First-principles data

Task: estimate the PBE+U result for CoF<sub>4</sub>Li (space group #141).
Answer: largest local magnetic moment (spin contribution) 3.207 μ_B
When CoF4Li (P21/c) is measured, the ordered moment is 3.62 μB (for Co, at 2 K, by neutron diffraction, on a powder).